BEEF-vdW run on trigonal Ir2In3 [P-3m1] finished: C33 = 222.8 GPa, C44 = 40.73 GPa, ν_VRH = 0.335, v_L (polycrystal) = 3.908 km/s, polycrystalline transverse sound velocity = 1.945 km/s, elastic-constant Debye temperature T_D = 238.1 K
BLYP run on tetragonal AlP [P4_2/mnm] finished: ΔE_f = -0.82 eV/atom [expt.: AlP (F-43m): formation enthalpy -39.8 kcal/mol (298 K)]
LDA run on tetragonal PtNiSi [P4_2/mmc] finished: B_0 = 217 GPa
r²SCAN run on LiCd2AlO4 [I-42m] finished: frequency of the lowest Γ-point optical mode (negative values denote imaginary frequencies) = 113.3 cm⁻¹, mean electronic dielectric constant ε_∞ = 3.674, directionally averaged long-wavelength refractive index = 1.917
GW (G₀W₀@r²SCAN) run on ZnGaAlSe3Te [P1] finished: computed minimum direct energy gap = 2.959 eV
r²SCAN+SOC run on C54 TiGe2 finished: V/N = 15.8 Å³ per atom [expt.: volume 15.97 Å³/atom (diffraction)]
TPSSh run on CaAlAsO [P63mc] finished: computed minimum direct energy gap = 3.090 eV
PET-OMat-S (machine-learned potential) run on rhombohedral In2BiSe [R-3m] (remark: without LO-TO splitting) finished: maximum zone-center phonon frequency (no LO-TO splitting) = 120 cm⁻¹